crystal	space group	system	experimental value	method	remark	result
NiHfGe	#216	-2.4% biaxial strain in the (001) plane	-	GGA-PBEsol	without LO-TO splitting	top zone-centre optical mode 264 1/cm
Li2AgIn	F-43m	-	volume = 17.74 Å³/atom (diffraction)	r2SCAN meta-GGA	-	V/N 18 Å³/atom
ordered Si0.5Sn0.5	#44	-	-	DFT-LDA	-	V/N 28 Å³/atom
Li8SO3	#221	-	-	r2SCAN meta-GGA	doubtful: it includes the strain energy of another functional's geometry	Li2O–Li2S mixing energy (Fm-3m endmembers as reference) 121.7 meV/atom
cubic BAs	#216	+1.5% biaxial strain in the (001) plane	unstrained BAs (F-43m): smallest direct gap = 4.12 eV (298 K, ellipsometry)	GW (G0W0 from PBEsol)	-	computed Eg^dir 3.842 eV
WGeTa	#107	-	-	SevenNet-l3i5 (machine-learned potential)	-	Hill shear modulus 62.53 GPa; isotropic Young's modulus in the Voigt–Reuss–Hill (VRH) scheme 172.4 GPa; C11 280.8 GPa; C12 193.8 GPa; C13 226.5 GPa; C33 287.6 GPa
Nb3Rh	Pm-3n	-	a = 5.115 Å (A15, quenched from 1000 C, X-ray diffraction)	GGA-PBEsol	-	ρ 9.510 g cm⁻³; average nearest-neighbor distance 2.629 Å; lattice parameter a 5.108 Å; average Rh-site bond length (12 nearest neighbors) 2.855 Å
Al2GaP3	#119	+0.8% uniaxial strain along [001]	-	PBE0@PBE	doubtful: the k-mesh, or the interpolation on it, may be too coarse	computed Eg^dir 3.290 eV